DFT results

PBEsol predicts that a two-dimensional crystal of Sn2TaSSe5 (remark: doubtful) has a work function Φ of 5.69 eV.
r2SCAN gives the (100) face of CoIrGeSi [P2_1, #4] (9.3 Å thick film) a work function Φ of 4.63 eV.
PBEsol predicts that the (11-20) surface of HfWN2 [P-6m2] (8.8 Å film) has a work function Φ of 4.26 eV.
PBEsol predicts that a (001)-oriented film of TaC (around 9 angstroms thick, outermost tantalum swapped out for hafnium) has a work function Φ of 3.42 eV.
r2SCAN gives bismuth substituting for tin in a sheet of SnZrPtSe6 (site fraction 1/4) a work function Φ of 5.93 eV.
PBE predicts that the (110) surface of B2 HfRu [Pm-3m] (4.5 Å film) has a work function Φ of 4.16 eV.
PBE gives the (110) face of half-Heusler FeVSb (8.2 Å thick film) (remark: doubtful) a work function Φ of 4.42 eV.
r2SCAN gives the (100) face of GeSi2C2Sn [I-4m2, #119] (7.0 Å thick film) a work function Φ of 4.60 eV.
In experiments on PtTe2 (1T, P-3m1), the work function is 4.65 eV (single crystal, (001) face, ultraviolet photoelectron spectroscopy). PBEsol predicts that the (11-20) face of moncheite (PtTe2) (8.1 Å thick film) has a work function Φ of 4.76 eV.
LDA predicts that the (010) face of VTi2CN2 [Immm, #71] (4.2 Å thick film) has a work function Φ of 3.47 eV.
MS2 gives a (0001)-oriented film of Zn (around 7 angstroms thick, outermost zinc swapped out for aluminum) a work function Φ of 3.60 eV.
PBEsol predicts that the (010) surface of ScNbGa2Sb2 [Amm2] (3.9 Å film) has a work function Φ of 4.35 eV.
r2SCAN predicts that the (010) face of W3V [Cmmm, #65] (4.4 Å thick film) has a work function Φ of 4.69 eV.
LDA predicts that a (111)-oriented film of NiAs2 (around 10 angstroms thick, outermost arsenic swapped out for phosphorus) has a work function Φ of 5.19 eV.
Measurements on TiSi2 (Fddd) find a work function of 3.95 eV. PBE gives the (001) face of C54 TiSi2 [Fddd, #70] (6.4 Å thick film) a work function Φ of 3.79 eV.
PBE+D3(BJ) predicts that a two-dimensional crystal of ZrSeTe [P3m1, #156] (1 monolayer) has a work function Φ of 4.93 eV.